tetragonal barium zinc hafnium sulfide Ba6Zn6HfS14 in I4/mcm was studied in r2SCAN shifted to the HSE06 gap, where its refractive index at long wavelengths equals 2.30, its electronic permittivity equals 5.28, its refractive index at 589 nm equals 2.41, its birefringence at long wavelengths equals 0.059, its birefringence at 589 nm equals 0.073 and its Abbe number equals 15.
CsNiAsF6 in C2 was studied in r2SCAN+U, where its effective density of valence states at 300 K equals 5.1e+20 per cm³, its distance to the next valence band of its spin equals 0.59 eV and its distance to the valence top of the other spin equals 0.14 eV.
Within r2SCAN, monoclinic calcium scandium hafnium phosphide Ca2ScHfP4 in P2/m is found to have a mean Bader charge (Ca) of 1.43 e, a mean Bader charge (Sc) of 1.72 e, a mean Bader charge (Hf) of 1.97 e and a mean Bader charge (P) of -1.63 e.
monoclinic intermetallic TaNb4In in C2/m was studied in r2SCAN, where its mean Bader charge (Ta) equals 0.00 e, its mean Bader charge (Nb) equals 0.17 e and its mean Bader charge (In) equals -0.68 e.
orthorhombic intermetallic ThPt in Cmcm was studied in r2SCAN (remark: metallic, and in good metals electrons carry most of the heat), where its electronic thermal conductivity by Wiedemann Franz at 300 K equals 50 W/(m K), its bulk over shear modulus equals 4.78, its longitudinal sound speed equals 3.40 km/s, its transverse sound speed equals 1.37 km/s, its mean sound speed equals 1.56 km/s, its Debye temperature equals 159 K and its minimum lattice thermal conductivity equals 0.40 W/(m K).
rhombohedral Al3 O7 P1 in R3m was studied in r2SCAN, where its hole mass (in the ab plane) equals 3.5 m_e and its hole mass (along c) equals 2.3 m_e.
triclinic C13H21BrN2O in P-1 was studied in r2SCAN+rVV10, where its electron density of states mass equals 6.7 m_e, its effective density of conduction states at 300 K equals 4.3e+20 per cm³, its distance to the next conduction band equals 0.07 eV, its hole mass equals 25 m_e, its hole density of states mass equals 11 m_e and its effective density of valence states at 300 K equals 9.5e+20 per cm³.
hexagonal intermetallic MgAuZn in P-62m was studied in r2SCAN, where its permittivity at 633 nm (ε1) equals -27 and its permittivity at 633 nm (ε2) equals 16.
WFe3Pd12 in P4/mmm was studied in r2SCAN, where its nearest neighbours (Fe–Pd) equals 2.65 Å, its nearest neighbours (Pd–Pd) equals 2.72 Å and its nearest neighbours (W–Pd) equals 2.72 Å.
Within r2SCAN, tetragonal intermetallic TaRu2Zn in P4/mmm is found to have an absorption of a small sphere in water (400 to 700 nm) of 5.9 μm²/μm³ and an absorption of a small sphere in water (700 to 1350 nm) of 6.3 μm²/μm³.
monoclinic barium gallium hafnium chloride BaGa2HfCl8 in P2/m was studied in r2SCAN+rVV10, where its electron mass (along b) equals 1.6 m_e, its electron mass (at 2° from [101]) equals 2.4 m_e and its electron mass (at 15° from [10−1]) equals 4.1 m_e.
Within GW (G₀W₀@r2SCAN), tetragonal ordered MgTe0.25Se0.5S0.25 in P-4m2 is found to have a calculated least direct gap of 3.99 eV, a quasiparticle weight at valence top of 0.79, a quasiparticle weight at conduction bottom of 0.82, a calculated band gap with spin-orbit coupling of 3.75 eV and a calculated least direct gap with spin-orbit coupling of 3.75 eV.
Within r2SCAN, orthorhombic zirconium platinum germanide ZrPtGe in Pnma is found to have a field gradient Vzz (Zr) of -3.86 ×10²¹ V/m², a field gradient's asymmetry (Zr) of 0.08, a quadrupole coupling size (Zr) of 16.4 MHz, a highest NQR line (Zr) of 4.92 MHz, a field gradient Vzz (Ge) of 5.33 ×10²¹ V/m² and a field gradient's asymmetry (Ge) of 0.01.
Within r2SCAN, rhombohedral scandium bismuth sulfide Sc2BiS in R3m is found to have a quadrupole coupling size (S) of 2.62 MHz and a highest NQR line (S) of 1.31 MHz.
Within r2SCAN, orthorhombic intermetallic Mg5Au6Ga in Immm is found to have a colour CIELAB (L*) of 94, a colour CIELAB (a*) of -1, a colour CIELAB (b*) of 0.00 and a colour CIELAB (C*) of 1.
Within r2SCAN+U, tetragonal barium strontium chromium oxide BaSr2CrO5 in I4/mcm is found to have a mean electron mass of 2.90 electron masses.
Within r2SCAN+U shifted to the HSE06 gap, SrMnO2Br in Cmcm is found to have a refractive index at 589 nm (along a) of 1.90, a refractive index at 589 nm (along b) of 1.77 and a refractive index at 589 nm (along c) of 1.97.
tetragonal intermetallic Sr2MgAg4In3 in P-4m2 was studied in r2SCAN, where its reflectance (450 nm) equals 58 %, its reflectance (550 nm) equals 73 %, its reflectance (633 nm) equals 76 % and its reflectance (650 nm) equals 77 %.
Within r2SCAN, monoclinic potassium lithium platinum oxide K3LiPtO4 in C2/c is found to have a mean Bader basin volume (K) of 19.1 Å³, a mean Bader basin volume (Li) of 2.8 Å³, a mean Bader basin volume (Pt) of 19.8 Å³ and a mean Bader basin volume (O) of 16.4 Å³.
Within r2SCAN, Zr2Cr4Si5 in Ibam is found to have an elastic constant (C11) of 303 GPa, an elastic constant (C12) of 67.1 GPa, an elastic constant (C13) of 14.1 GPa, an elastic constant (C22) of 317 GPa, an elastic constant (C23) of 33.9 GPa and an elastic constant (C33) of 279 GPa.
orthorhombic intermetallic Y5HfRh6 in Immm was studied in r2SCAN, where its mean Bader charge (Y) equals 1.61 e, its mean Bader charge (Hf) equals 1.62 e and its mean Bader charge (Rh) equals -1.61 e.
monoclinic O8 Sb3 Ta1 in Pc was studied in HSE06, where its calculated band gap equals 3.51 eV.
Within r2SCAN, orthorhombic magnesium tungsten nitride Mg3WN3 in Cmcm is found to have a wavelength (dip in reflectance) of 670 nm and a reflectance (dip in reflectance) of 28 %.
Within r2SCAN+rVV10, monoclinic thallium silver zirconium selenide TlAgZrSe3 in P2_1/m is found to have an electrons per atom (filled shells, Tl 6s) of 1.9, a band centre from the valence band top (filled shells, Tl 6s) of -4.72 eV, an electrons per atom (filled shells, Tl 6p) of 1.0, an electrons per atom (filled shells, Ag 4d) of 9.8, a band centre from the valence band top (filled shells, Ag 4d) of -4.31 eV and an electrons per atom (filled shells, Zr 4d) of 2.7.
Within r2SCAN, orthorhombic O7 P2 Sb1 in Pna2_1 is found to have a mean Bader charge (Sb) of 2.75 e, a mean Bader charge (P) of 3.89 e and a mean Bader charge (O) of -1.51 e.
tetragonal intermetallic TiPd12Al3 in P4/mmm was studied in r2SCAN, where its mean Bader basin volume (Ti) equals 9.5 Å³, its mean Bader basin volume (Pd) equals 16.8 Å³ and its mean Bader basin volume (Al) equals 7.4 Å³.
Within r2SCAN+rVV10, tetragonal thallium scandium telluride Tl9ScTe6 in I4/m is found to have a calculated least direct gap of 0.88 eV and a calculated band gap with spin-orbit coupling of 0.46 eV.
Within r2SCAN, tetragonal manganese gallium selenide MnGa2Se4 in I-42m is found to have a bulk modulus of 42 GPa. Measurements on MnGa2Se4 (low-pressure tetragonal phase, I-4) find a bulk modulus of 44 GPa (high-pressure X-ray diffraction).
Within r2SCAN+rVV10, orthorhombic At1 Mn1 S1 in Pmmn is found to have a mean Bader basin volume (Mn) of 10.9 Å³, a mean Bader basin volume (S) of 24.5 Å³ and a mean Bader basin volume (At) of 45.5 Å³.
Within r2SCAN, orthorhombic intermetallic ZrPd2Au in Pmmn is found to have an electrons per atom (filled shells, Zr 4d) of 2.9, a band centre from the Fermi level (filled shells, Zr 4d) of -2.91 eV, an electrons per atom (filled shells, Pd 4d) of 9.3, a band centre from the Fermi level (filled shells, Pd 4d) of -3.14 eV, an electrons per atom (filled shells, Au 5d) of 9.6 and a band centre from the Fermi level (filled shells, Au 5d) of -5.15 eV.
monoclinic intermetallic La2RhPd in P2_1/m was studied in r2SCAN, where its shear modulus equals 18.6 GPa, its Young's modulus equals 51.4 GPa, its Poisson ratio equals 0.38, its density equals 8.20 g/cm³, its hydrostatic bulk modulus equals 72.3 GPa and its universal anisotropy index equals 0.85.
Within r2SCAN, monoclinic ordered K0.5Na0.5BeF3 in C2/c is found to have a gap slope with pressure of 127 meV/GPa, a calculated gap slope with log volume of -5.68 eV, a calculated least direct gap slope with log volume of -5.52 eV and a hydrostatic bulk modulus of 44.6 GPa.